{"formula": "Sn5Se4", "sg": "I4/m", "xc": "SevenNet-0 (machine-learned potential)", "elastic tensor component C11 [GPa]": -27.91, "elastic tensor component C12 [GPa]": 58.82, "elastic tensor component C13 [GPa]": 19.47, "elastic tensor component C33 [GPa]": 36.70, "elastic tensor component C44 [GPa]": 7.26}
{"formula": "Ba4TiRu3O12", "sg": "R-3m", "case": "under 7.5 GPa pressure", "xc": "r²SCAN+SOC", "magnetic moment [Bohr magnetons per atom]": 0.20}
{"formula": "Zn3S2Se", "sg": "P-4m2", "xc": "PET-OMat-S+D3(BJ) (machine-learned potential)", "V/N [Å³ per atom]": 20.5}
{"formula": "NaLiCrO4", "sg": "I-4", "xc": "HSE06", "cell length a [angstrom]": 5.161, "unit-cell edge length c [angstrom]": 7.901, "density [g/cm3]": 2.302, "mean distance to the closest neighbouring atom [angstrom]": 1.783}
{"formula": "C22H25Br2NO2S2Sn", "sg": "P-1", "xc": "rVV10", "directionally averaged hole effective mass (harmonic mean) [m_e]": 3.642, "modulus of rigidity (Hill average) [GPa]": 2.78, "Young's modulus (Voigt–Reuss–Hill average) [GPa]": 7.65, "Voigt-Reuss-Hill Poisson ratio ν_VRH": 0.377}
{"formula": "ordered EuS0.5Te0.5", "sg": "Pmc21", "xc": "PBEsol", "magnetic moment [Bohr magnetons per atom]": 3.50}
{"formula": "ordered Cs0.5Rb0.5CuS0.5Se0.5", "sg": "Amm2", "xc": "HSEsol", "computed energy gap [eV]": 2.58}
{"formula": "Pd2Ni3B2", "sg": "C2/m", "xc": "PET-OMat-S (machine-learned potential)", "V/N [Å³ per atom]": 10.5}
{"formula": "HfTi3MoTe10", "sg": "P3m1", "xc": "LDA", "remark": "doubtful: it includes the strain energy of another functional's geometry", "E_f [eV per atom]": -0.59}
{"formula": "ordered In0.25Ga0.25Al0.5P0.5Sb0.25As0.25", "sg": "Cm", "xc": "PET-OMat-S+D3(BJ) (machine-learned potential)", "V/N [Å³ per atom]": 24.1}
{"formula": "Sc3Hf2ZrIr6", "sg": "Cmmm", "xc": "r²SCAN+SOC", "V/N [Å³ per atom]": 17.1}
{"formula": "W3MoO12", "sg": "I4mm", "case": "+2.4% uniaxial strain along [100], other dimensions held", "xc": "TASK", "remark": "doubtful", "extinction coefficient at 589 nm": 0.273}
{"formula": "Si2C3", "sg": "R3m", "case": "under 6 GPa pressure", "xc": "rev-vdW-DF2", "average DOS within approximately ±0.2 eV of the Fermi level [states/eV per atom]": 0.142}
{"formula": "RhPdAs", "sg": "P-62m", "case": "uniaxially strained by +2% along [0001]", "xc": "PET-OMAD-S (machine-learned potential)", "elastic strain energy [meV atom⁻¹]": 1.624, "applied uniaxial stress (σ > 0 for tension) [GPa]": 1.643}
{"formula": "NiAs-type chromium monotelluride", "sg": "P63/mmc", "experimental value": "volume = 21.31 Å³/atom (diffraction)", "xc": "vdW-DF-cx", "V/N [Å³ per atom]": 22.9}
{"formula": "Ca3RuFe2O9", "sg": "P4/mmm", "case": "in the Sr3RuFe2O9 lattice", "xc": "HSE06", "maximum atom-resolved spin moment [Bohr magnetons]": 3.820}
{"formula": "La2LiAuIn4", "sg": "Amm2", "xc": "PET-OMat-S (machine-learned potential)", "modulus of rigidity (Hill average) [GPa]": 27.25, "Young's modulus (Voigt–Reuss–Hill average) [GPa]": 69.72, "Voigt-Reuss-Hill Poisson ratio ν_VRH": 0.279, "longitudinal wave speed c_L in a polycrystal [km/s]": 3.403, "transverse sound velocity v_t of the polycrystalline aggregate [km/s]": 1.883, "Debye temperature from elastic constants [K]": 212.4}
{"formula": "TaVSi6C8", "sg": "Pm", "case": "uniaxially strained by -3% along [100]", "xc": "r²SCAN", "cell length a [angstrom]": 5.227, "cell length b [angstrom]": 3.139, "unit-cell edge length c [angstrom]": 10.68, "density [g/cm3]": 4.785, "mean distance to the closest neighbouring atom [angstrom]": 1.881, "shortest center-to-vertex distance in the Ta coordination polyhedron [angstrom]": 2.038}
{"formula": "PbGe4O9", "sg": "C2", "xc": "PBEsol", "computed energy gap [eV]": 3.67}
{"formula": "NaLiZnO2", "sg": "P3m1", "case": "uniaxially strained by -1.2% along [0001]", "xc": "HSEsol", "computed energy gap [eV]": 3.29}
{"formula": "TaGaF3", "sg": "Pm-3m", "case": "on the lattice of VGaF3", "xc": "r²SCAN", "remark": "doubtful: a missing or small moment may come from starting with too little spin, or none", "average DOS within approximately ±0.4 eV of the Fermi level [states/eV per atom]": 0.972}
{"formula": "C12H12Sb2S2", "sg": "P-1", "case": "at 3 GPa", "xc": "HSE06+D3", "V/N [Å³ per atom]": 10.9}
{"formula": "BaPtPb", "sg": "P213", "xc": "PET-MAD-S 1.6 (machine-learned potential)", "incompressibility [GPa]": 45}
{"formula": "Sc3Ag3VTe8", "sg": "R-3m", "xc": "PBEsol", "softest optical mode frequency at q = 0 (negative if unstable) [cm^-1]": -26.71}